orthorhombic Sr₄SiGeO₈ (space group F222) was studied in MACE-MPA-0 (machine-learned potential), where its formation energy per atom equals -2.91 eV per atom.
rhombohedral MgTi₃O₆ (space group R3̄) was studied in r²SCAN-L, where its hole effective mass (harmonic mean over directions) equals 2.621 m0.
Within vdW-DF2, TiGe (space group Cmcm) is found to have a calculated E_gap of 0.00 eV.
Within PBEsol, the neutral Bi vacancy in cubic Ca₂BiO₄ (space group Fd3̄m) (cell size N_atoms = 56) is found to have an average DOS within approximately ±0.4 eV of the Fermi level of 0.258 states/eV per atom.
Within HSE06, Mn substituting for Ti (site 2 of 2) in Ti3MoCo2Si3 (space group Amm2) (1 in 12) (remark: doubtful: it relaxed to a cell whose proportions differ from the given one's by over 8%) is found to have an average DOS within approximately ±0.4 eV of the Fermi level of 0.269 states/eV per atom, a spin polarization around the Fermi energy of 15.96 %, a net magnetic moment of the simulation cell (spin only) of 15.33 μB and a maximum local spin moment of 3.952 μB.
a (112̄0)-oriented trigonal Nb₂W₃Mo₄ surface (space group P3̄m1) (t_film = 6.7 Å) was studied in HSEsol, where its calculated E_gap equals 0.00 eV.
Zn5SeTe4 (space group I-4m2) was studied in Stillinger-Weber (force field), where its V/N equals 27.2 A^3/atom.
a (100)-oriented tetragonal SrPtAl₂Si surface (space group I4mm) (t_film = 12.6 Å) was studied in r2SCAN, where its electron work function equals 3.87 eV.
Within r2SCAN, a (010)-oriented monoclinic VNi₂Ge surface (space group P2₁/m) (t_film = 5.7 Å) is found to have a mean nearest-neighbor separation of 2.384 Å, a vertical distance between the film's topmost and bottommost nuclei of 4.212 Å and a shortest interatomic distance d_min of 2.306 Å.
Al replacing Fe in orthorhombic Fe₂Co₃Pt₃ (space group Pmmm) (sublattice concentration 1/8) was studied in r2SCAN, where its substitution energy equals -1.20 eV.
tetragonal Mg₂TaPt₃ (space group P4/mmm) was studied in rev-vdW-DF2, where its average DOS within approximately ±0.4 eV of the Fermi level equals 0.422 states/eV per atom.
A sheet of ZrSnTe4 (space group P2/m) (1 layer) was studied in LDA, where its electron work function equals 5.43 eV.
rhombohedral PtPdNi₂ (space group R3̄m) was studied in SevenNet-0 (machine-learned potential), where its elastic tensor component C44 equals 51.21 GPa, its Poisson's ratio (Voigt–Reuss–Hill average) equals 0.364, its polycrystalline longitudinal elastic wave velocity v_l equals 4.721 km/s, its transverse sound velocity v_t of the polycrystalline aggregate equals 2.182 km/s and its elastic Debye temperature θ_D equals 307.8 K.
a (110)-oriented tetragonal CdSn₄Te₅ surface (space group I4) (t_film = 7.0 Å) was studied in PBEsol, where its E_surf equals 0.32 J/m².
A neutral Au vacancy in Mg4RhPd2Au (space group R-3m) (32-atom cell) was studied in BLYP, where its average DOS within approximately ±0.4 eV of the Fermi level equals 0.370 states/eV per atom.
W7Cr6 (space group R-3m) was studied in BEEF-vdW (remark: doubtful: it includes the strain energy of another functional's geometry), where its formation energy per atom equals 0.12 eV per atom.
a (110)-oriented tetragonal MgSc₃In₂ surface (space group P4/mmm) (t_film = 10.0 Å) was studied in HSE06, where its average DOS within approximately ±0.2 eV of the Fermi level equals 0.616 states/eV per atom.
Within HSE06, cubic Nb₃Ru (space group Pm3̄n) is found to have an average DOS within approximately ±0.4 eV of the Fermi level of 0.540 states/eV per atom.
Sb substituting for Ta (site 1 of 2) in 4Hb-TaS2 (space group P63/mmc) (1 in 12) was studied in HSE06+D3(BJ), where its average DOS within approximately ±0.4 eV of the Fermi level equals 0.438 states/eV per atom.
a (100)-oriented tetragonal Ag₃SiTe₄ surface (space group I4̄2m) (t_film = 9.2 Å) was studied in HSE06 (remark: doubtful: the cells may differ in a second way, such as a distortion that only some of them made, so their differences needn't come from the stated change), where its electron work function equals 4.49 eV.
A neutral N vacancy (next to 1 Al, 2 Ga and 1 Sc) in Sc2GaAlN4 (space group Pm) (32-atom cell, from the pure elements) was studied in PBEsol, where its ΔE_f equals 3.54 eV.
Within LDA, Nb3Au (space group Pm-3n) is found to have an average DOS within approximately ±0.4 eV of the Fermi level of 1.135 states/eV per atom.
Neutral antisite Cl on the Cu sublattice in tetragonal La₅Cu₄P₄O₄Cl₂ (space group I4/mmm) (cell size N_atoms = 38) was studied in r2SCAN (remark: doubtful: the cell, or its vacuum, may be too small for this result), where its mean outward displacement of first-shell atoms from the defect site equals 0.425 Å and its largest displacement of a host atom equals 0.854 Å.
Within r2SCAN, orthorhombic Li₂SiO₃ (space group Cmc2₁) is found to have a length of lattice vector a of 9.357 Å, a b lattice parameter of 5.359 Å and a lattice constant c of 4.644 Å. Experimentally, it has a = 9.394, b = 5.404, c = 4.649 Å (298 K, diffraction, on the paper's own axes).